DFT results

Q: What does TPSS give for a neutral missing carbon atom (site 1 of 4) in Sn₃Si₅C₄Ge₄ in P3m1 (supercell size: 48 atoms)?
A: The near-Fermi-level density of states (DOS, window half-width ≈ 0.4 eV) is 0.228 states/eV per atom.

Q: What does DFT (PBE) give for the (110) δ′-dititanium nitride surface in I4₁/amd (thickness t = 5.8 Å)?
A: The electron work function is 3.11 eV.

Task: estimate the DFT (PBE) result for hexagonal WO3 in P6/mmm.
Answer: calculated E_gap 0.56 eV
Experimentally, WO3 (P6/mmm) has a band gap of 2.81 eV (nanostructure, UV-vis diffuse reflectance).

Task: estimate the r2SCAN meta-GGA result for CsCl-type LuIr.
Answer: cell length a 3.342 Å
In experiments on it, a = 3.33 Å (CsCl type).

Task: estimate the PET-MAD-S 1.6 (machine-learned potential) result for Rb2CaHfSe4 in C2/m.
Answer: mean atomic volume 29.2 Å³/atom

Task: estimate the DFT (PBE) result for FeNi2LiAl2 in Pm.
Answer: mean atomic volume 12.0 Å³/atom

Q: What does r2SCAN meta-GGA give for a neutral missing scandium atom (site 1 of 2) in Sc₃InN₄ in R3̄m (vs. pure elements, 32 atoms/cell)?
A: The formation energy E_f is 10.38 eV.

Q: What does DFT-LDA give for a (110) slab of tetrataenite (NiFe) (thickness t = 3.5 Å)?
A: The net magnetic moment μ is 1.76 μB/atom.

Task: estimate the HSE06@PBE result for the (110) rutile-type silicon dioxide surface (thickness t = 9.0 Å).
Answer: calculated E_gap 5.51 eV
Measurements on bulk SiO2 (P42/mnm) find an optical gap of 8.75 eV (single crystal, 290 K, optical absorption threshold).

Q: What does DFT (PBEsol) give for a tin substitutional on manganese in MnZnS₂ in P3m1 (1/9 substitution) (remark: not the ground state)?
A: The cell length a is 3.859 Å, the c-axis lattice parameter is 6.406 Å, the average distance from the dopant site to its 4 nearest neighbors is 2.694 Å and the lattice volume change on a per-atom basis is 1.908 %.

Task: estimate the LDA+SOC result for the (100) LaBC surface in I4mm (thickness t = 6.0 Å).
Answer: surface energy γ 1.40 J m⁻²

Q: What does DFT-LDA give for a neutral copper-on-gallium antisite in theta-CuGa₂ in P4/mmm (supercell size: 24 atoms)?
A: The near-Fermi-level density of states (DOS, window half-width ≈ 0.4 eV) is 0.275 states/eV per atom.